First-principles data

FeNi (space group P4/nmm) (-1% biaxial strain in the (110) plane) was studied in DFT-r2SCAN, where its average DOS within approximately ±0.2 eV of the Fermi level equals 0.861 states/eV per atom, its mean Fermi velocity ⟨v_F⟩ equals 3.304 10⁵ m/s, its spin polarization around the Fermi energy equals -66.70 % and its largest on-site spin moment equals 2.838 μB. Experimentally, unstrained Fe0.5Ni0.5 (alloy, Fm-3m) has an ordered moment of 2.54 μB (single crystal, for Fe, 300 K, disordered, neutron scattering). Al₆GaN₈Sc (space group C2/m) (-1.5% biaxial strain in the (100) plane) was studied in DFT-PBEsol, where its volume equals 8.7 Å³ per atom. Within DFT-PBEsol, CrMoN₄W₂ (space group P3̄m1) (-0.75% uniaxial strain along [11-20]) (remark: doubtful) is found to have a unit-cell parameter a of 2.818 Å, a lattice parameter c of 11.04 Å, a calculated density of 12.56 g cm⁻³, an avg. NN distance r_NN of 2.114 Å, a minimum distance from Cr to its nearest neighbors of 2.076 Å and a maximum first-shell Cr–neighbour separation r_max of 2.081 Å. Within GFN1-xTB (tight binding), WMoS2Se2 (space group P3m1) (remark: doubtful: it relaxed to a cell whose proportions differ from the given one's by over 8%) is found to have a volume of 18.1 Å³ per atom. InGa2Sb2As (space group I-4m2) was studied in PET-OMAD-S (machine-learned potential), where its bulk modulus B equals 49 GPa. 1T-HfSe₂ (space group P3̄m1) (at 2 GPa) was studied in r2SCAN+D3(BJ), where its unit-cell parameter a equals 3.715 Å, its lattice parameter c equals 5.996 Å, its calculated density equals 7.795 g cm⁻³, its avg. NN distance r_NN equals 2.653 Å, its minimum distance from Se to its nearest neighbors equals 2.653 Å and its maximum first-shell Se–neighbour separation r_max equals 2.653 Å. Experiment gives HfSe2 (P-3m1) at ambient pressure a = 3.742, c = 6.153 Å (powder X-ray diffraction) and a density of 7.46 g/cm³. Within DFT-PBEsol, Au₂InTm (space group Fm3̄m) (on the lattice of TmCu2In) is found to have an average DOS within approximately ±0.2 eV of the Fermi level of 2.497 states/eV per atom, a mean Fermi velocity ⟨v_F⟩ of 1.461 10⁵ m/s, a spin polarization around the Fermi energy of -82.91 % and a largest on-site spin moment of 1.373 μB. Al₂NiPt (space group Pmn2₁) (-3% uniaxial strain along [010]) was studied in DFT-PBE, where its unit-cell parameter a equals 4.180 Å, its unit cell dimension b equals 5.062 Å, its lattice parameter c equals 5.237 Å, its calculated density equals 9.223 g cm⁻³, its avg. NN distance r_NN equals 2.519 Å and its minimum distance from Al to its nearest neighbors equals 2.483 Å. Within DFT (LDA), GeSi₃TaTi (space group C2) is found to have an average DOS within approximately ±0.2 eV of the Fermi level of 0.276 states/eV per atom. Within DFT-PBE, Fe₁₁MoY (space group Imm2) is found to have a unit-cell parameter a of 4.696 Å, a unit cell dimension b of 8.422 Å and a lattice parameter c of 8.513 Å. Within DFT-PBEsol, Cd₅Sn (space group R32) (-1% biaxial strain in the (0001) plane) is found to have a lattice strain Δd/d_0 of the (0001) planes of 0.857 %. Within PBE+D3(BJ), Ga2AlAs3 (space group P3m1) is found to have a ΔE_f of -0.36 eV/atom. Within PET-OMat-S (machine-learned potential), B1 OZn is found to have a polycrystalline longitudinal sound velocity of 5.971 km/s, a polycrystalline transverse sound velocity of 2.928 km/s and a Debye temperature (elastic) of 451.1 K. Experiment gives OZn (P63mc) a longitudinal speed of sound of 6340 m/s, or 6.34 km/s. Experiment gives OZn (OZn structure, P63mc) a transverse speed of sound of 2.8 km/s (polycrystal). Experiment gives OZn (wurtzite, P63mc) a Debye temperature of 416 K (extrapolated to 0 K). Within DFT-PBEsol, PbSi₅ (space group C2/m) (+1% biaxial strain in the (010) plane) is found to have a volume of 23.0 Å³ per atom. Within PET-OMAD-S (machine-learned potential), C₂PbSn (space group P4̄m2) (remark: without LO-TO splitting) is found to have a maximum zone-center phonon frequency (no LO-TO splitting) of 584 cm-1. NaLaTi2O6 (space group P4/mmm) was studied in DFT-r2SCAN, where its ΔE_f equals -3.38 eV/atom.